First-principles data

Calculations on D03 Fe3Ge with rVV10 yield an electronic DOS in a window of about ±0.4 eV centered on the Fermi energy of 0.933 states/eV per atom, a degree of spin polarisation around E_F of -5.61 % and a largest atomic spin magnetic moment of 2.518 Bohr magnetons. Experiment gives Fe3Ge (Pm-3m) an ordered moment of 2.2 μB (for Fe, by magnetisation measurements). Calculations on hexagonal Hf2InN in P6_3/mmc with r2SCAN+SOC yield an electronic DOS in a window of about ±0.4 eV centered on the Fermi energy of 0.330 states/eV per atom. With PBEsol, we obtain for monoclinic Ca2NiSn2 in C2/m an electronic DOS in a window of about ±0.4 eV centered on the Fermi energy of 0.543 states/eV per atom. With HSE06, we obtain for trigonal CoAgAl3 in P3m1 an electronic DOS in a window of about ±0.4 eV centered on the Fermi energy of 0.220 states/eV per atom. With r2SCAN, we obtain for Si_Al (6-fold site) in rhombohedral Ba3Mg2Al7 in R-3m (site fraction 1/28) an electronic DOS in a window of about ±0.4 eV centered on the Fermi energy of 0.423 states/eV per atom. With PBEsol, we obtain for Y_In (6-fold site) in trigonal Ni2In3 in P-3m1 (16.7% Y substitution) an electronic DOS in a window of about ±0.4 eV centered on the Fermi energy of 0.405 states/eV per atom. Calculations on monoclinic Fe4Pt4Pd2Mn5Ni in P2/m with r2SCAN (remark: not the ground state; doubtful: it relaxed to a cell whose proportions differ from the given one's by over 8%) yield an electronic DOS in a window of about ±0.4 eV centered on the Fermi energy of 0.556 states/eV per atom, a degree of spin polarisation around E_F of -55.14 %, a largest atomic spin magnetic moment of 4.019 Bohr magnetons and an alloy formation enthalpy from the C2/m parent compounds Fe2Pt2PdNi3 and Fe2Pt2PdMn3 of -36.24 meV per atom. Calculations on Co substituting for Ni (site 2 of 4) in Ni9Si2Sb in P4/mmm (11.1% Co) with rVV10 yield an electronic DOS in a window of about ±0.4 eV centered on the Fermi energy of 0.793 states/eV per atom. Calculations on Sc3GaCN in P-3m1 with r2SCAN+D3(BJ) yield an electronic DOS in a window of about ±0.4 eV centered on the Fermi energy of 0.536 states/eV per atom. With LDA, we obtain for Cl_S (site 2 of 2) in triclinic Sc6Ge2PS3 in P-1 (site fraction 1/9) an electronic DOS in a window of about ±0.4 eV centered on the Fermi energy of 0.298 states/eV per atom. With PBEsol, we obtain for rhombohedral Sc4HfN4 in R-3m an electronic DOS in a window of about ±0.4 eV centered on the Fermi energy of 0.341 states/eV per atom. Calculations on tetragonal Ba2CaMg3 in P4/mmm with TASK yield an electronic DOS in a window of about ±0.4 eV centered on the Fermi energy of 0.807 states/eV per atom. With LDA, we obtain for Sn substituting for V (12-fold site) in V3B2 in P4/mbm (1 in 18) an electronic DOS in a window of about ±0.4 eV centered on the Fermi energy of 0.422 states/eV per atom. With r2SCAN, we obtain for Ba_La (site 1 of 2) in hexagonal LaZnSn in P6_3/mmc (site fraction 1/12) an electronic DOS in a window of about ±0.4 eV centered on the Fermi energy of 0.188 states/eV per atom. With r2SCAN, we obtain for C_i× in orthorhombic AgCu9 in Cmmm (50-atom supercell) an electronic DOS in a window of about ±0.4 eV centered on the Fermi energy of 0.281 states/eV per atom. With HSEsol, we obtain for V_H× in trigonal K2MgCoH6 in P-3 (30-atom supercell) an electronic DOS in a window of about ±0.4 eV centered on the Fermi energy of 0.182 states/eV per atom. With HSE06, we obtain for Ag_Sn in hexagonal Ni3Sn in P6_3/mmc (site fraction 1/6) an electronic DOS in a window of about ±0.4 eV centered on the Fermi energy of 0.566 states/eV per atom. Calculations on orthorhombic BaAu2GaAl in Cmme with PBEsol yield an electronic DOS in a window of about ±0.4 eV centered on the Fermi energy of 0.550 states/eV per atom. With r2SCAN, we obtain for Au_Ag× (site 1 of 7) in orthorhombic AuAg12Sn3 in Amm2 (32-atom supercell) an electronic DOS in a window of about ±0.4 eV centered on the Fermi energy of 0.277 states/eV per atom. With LDA, we obtain for trigonal Zr2NiAu3Al2 in P3m1 an electronic DOS in a window of about ±0.4 eV centered on the Fermi energy of 0.495 states/eV per atom. Calculations on La_i× in tetragonal La2AgAl7 in P-4m2 (30-atom supercell) with PBEsol yield an electronic DOS in a window of about ±0.4 eV centered on the Fermi energy of 0.455 states/eV per atom. With r2SCAN, we obtain for orthorhombic FeRh4Co in Pmmm an electronic DOS in a window of about ±0.4 eV centered on the Fermi energy of 1.087 states/eV per atom, a degree of spin polarisation around E_F of -1.43 % and a largest atomic spin magnetic moment of 3.228 Bohr magnetons. Calculations on Fe substituting for Al in Ca3AlO in Pm-3m (25% Fe) with r2SCAN+rVV10 yield an electronic DOS in a window of about ±0.4 eV centered on the Fermi energy of 0.469 states/eV per atom, a degree of spin polarisation around E_F of 2.48 %, a total spin moment per cell of 5.706 Bohr magnetons and a largest atomic spin magnetic moment of 3.596 Bohr magnetons. Calculations on Sn_Si× (site 1 of 3) in monoclinic Sn3Si3CGe5 in Cm (36-atom supercell) with PBEsol yield an electronic DOS in a window of about ±0.4 eV centered on the Fermi energy of 0.071 states/eV per atom. Calculations on tetragonal Sr2IrN2 in I4/mmm with r2SCAN+SOC yield an electronic DOS in a window of about ±0.4 eV centered on the Fermi energy of 0.546 states/eV per atom. With HSE06, we obtain for V_Cu× in monoclinic CuAu2Te4 in C2/m (28-atom supercell) an electronic DOS in a window of about ±0.4 eV centered on the Fermi energy of 0.430 states/eV per atom. Calculations on a neutral C interstitial in Zr4NiS8 in C2/m (26-atom cell) with PBEsol yield an electronic DOS in a window of about ±0.4 eV centered on the Fermi energy of 0.347 states/eV per atom. Calculations on Ag substituting for Ni (site 1 of 2) in Co3Pd5Ni2 in P3m1 (16.7% Ag) with PBEsol yield an electronic DOS in a window of about ±0.4 eV centered on the Fermi energy of 1.224 states/eV per atom, a degree of spin polarisation around E_F of -56.35 %, a total spin moment per cell of 24.28 Bohr magnetons and a largest atomic spin magnetic moment of 2.019 Bohr magnetons. Calculations on a neutral La interstitial in CaLa2CSn in P4/mmm (30-atom cell) with HSE06 yield an electronic DOS in a window of about ±0.4 eV centered on the Fermi energy of 0.308 states/eV per atom. With PBEsol, we obtain for a neutral B vacancy in Ru2NiB2 in P4/mbm (40-atom cell) an electronic DOS in a window of about ±0.4 eV centered on the Fermi energy of 0.639 states/eV per atom. With optB86b-vdW, we obtain for N_i× in trigonal Ba2Mg6Ge3 in P31m (33-atom supercell) an electronic DOS in a window of about ±0.4 eV centered on the Fermi energy of 0.372 states/eV per atom. With LDA, we obtain for Lu_V in B2 VRu (12.5% Lu substitution) an electronic DOS in a window of about ±0.4 eV centered on the Fermi energy of 1.349 states/eV per atom.